Simulation summary

With r²SCAN+rVV10, we obtain for Ba2SnTe3 (space group Pnma) a formation energy of -1.31 eV/atom.
With r2SCAN, we obtain for HfO (space group Fm-3m) a V/N of 11.8 Å³ per atom.
Calculations on triclinic Sr₁₆Si₇O₂₉(NO₃) (space group #1) with r²SCAN0 yield a crystal density of 4.57 g/cc and an energy relative to competing phases of 27 meV per atom.
Calculations on monoclinic intermetallic CaMn₃Al₉ (space group #12) with r2SCAN yield a B_0 of 83 GPa.
With BEEF-vdW, we obtain for Sb4AsTe7 (space group P-3m1) (compare: mixture) a BEEF-vdW formation energy of -0.047 eV/atom, a Bayesian error estimate for the energy of formation (BEEF-vdW) of 0.041 eV/atom, a spread in the energy relative to the mixture of competing phases of 17 meV per atom and an ensemble probability of stability against decomposition into its competing phases of 0.00 %.
With r²SCAN+rVV10, we obtain for monoclinic mercury zinc sulfide (HgZn₂S₃) (space group #9) a crystal density of 5.59 g/cc, an energy relative to competing phases of 21 meV per atom and an E_coh of 2.93 eV/atom.
With DD-RSH-CAM with spin-orbit coupling, we obtain for triclinic zirconium tin oxide (Zr₃SnO₈) (space group #2) an offset of the lowest direct gap above the band gap calculated with DD-RSH-CAM of 0.03 eV.
With r2SCAN, we obtain for hexagonal intermetallic LuPdAl (space group #189) a formation energy of -0.90 eV/atom.
With r²SCAN+rVV10, we obtain for cubic calcium tantalum oxide (Ca₄Ta₆O₁₉) (space group #197) a V/N of 13.5 Å³ per atom.
Calculations on the (011) surface plane of orthorhombic intermetallic CoAl₄ (space group #74) (spin-restricted) with r2SCAN yield a γ_surf of 1.42 J m⁻².
With r2SCAN, we obtain for scheelite-type AgTcO₄ (space group #88) a formation energy of -1.24 eV/atom.
With r2SCAN, we obtain for the (10-2) surface of Mg4Ag2Ga5 (space group P2/m) a γ_surf of 0.83 J m⁻².
With r2SCAN, we obtain for the (110) surface plane of orthorhombic vanadium iron arsenide (VFeAs₂) (space group #26) a γ_surf of 1.14 J m⁻².
Calculations on MgZn3S4 (space group P-43m) with HSE06 yield a calculated E_gap of 3.51 eV. Experimentally, Zn0.75Mg0.25S (alloy, P63mc) has a band gap of 3.95 eV (film, 300 K, optical transmission).
Calculations on tetragonal ordered Hg₀.₂₅Cd₀.₇₅Te (space group #121) with r²SCAN+rVV10 yield a formation energy of -0.42 eV/atom.
Calculations on spinel ZnIn₂O₄ (space group #227) with r²SCAN+U (on a learned potential's structures, which DFT didn't relax again where its forces were small, with any size correction from that potential's own relaxations) yield an O vacancy migration barrier along the lowest-energy path of 1.48 eV.